Calculated properties

compound	space group	case	method	cell volume per atom [Å³ per atom]	experiment
Zr3Ir4Ge4	Immm	-	PBEsol	16.4	-
YBO2Se	Cmc21	+2.4% uniaxial deformation along [010]	SG4	19.4	-
Y4AsSb3	Cmmm	-	PBEsol	27.4	-
SnSi3C2Ge2	Cm	at 6 GPa	WC	15.4	-
MnCo3	P63/mmc	-	MACE-MPA-0 (machine-learned potential)	11.1	-
Y2Hf3NbRh6	I4mm	-	PET-OMat-S (machine-learned potential)	18.4	-
Ti3Cr2C2N3	I4mm	-	PBEsol	9.1	-
Gd2Co2B3C	P1	-	MACE-MPA-0 (machine-learned potential)	13.1	-
NaBrF2	R-3m	at 15 GPa	r2SCAN	13.9	-
L10 FeNi	P4/mmm	at 4 GPa	r2SCAN	10.9	FeNi (P4/mmm) at ambient pressure: volume = 11.49 Å³/atom (diffraction)
rock-salt LuBi	-	-	LDA	27.8	-
CsTcF6	R-3m	-	r2SCAN	17.9	-
C40 TaGe2	-	-	optB86b-vdW	16.4	volume = 15.79 Å³/atom (diffraction)
Co5NiAl6	Cmmm	-	r2SCAN	11.3	-
W4Cr9	R-3m	biaxial ε∥ = -2.4%, (0001) plane	PBEsol	12.3	-
PdPb	Cmcm	-	AM05	22.0	-
AgSbTe2	R-3m	-	PET-MAD-S 1.6 (machine-learned potential)	28.5	AgSbTe2 (P4/mmm): volume = 27.91 Å³/atom (293 K, diffraction)
Ag7Cu	Fm-3m	-	PBEsol	16.0	-
Ti2V2Si2C	Cm	-	PBEsol	13.0	-
CsRbLa2O4	P-6m2	-	PBEsol	19.9	-
fcc Rh	-	+2.4% uniaxial deformation along [111]	MEAM (force field)	13.9	unstrained Rh (Fm-3m): volume = 13.75 Å³/atom (diffraction)
CaV3O8	C2/m	-	r2SCAN	13.4	-
BeZnTe2	P-4m2	biaxial ε∥ = -1.5%, (001) plane	PET-OMat-S+D3(BJ) (machine-learned potential)	24.5	-
3R-NbS2	R3m	+1% uniaxial strain along [11-20]	LDA	18.1	-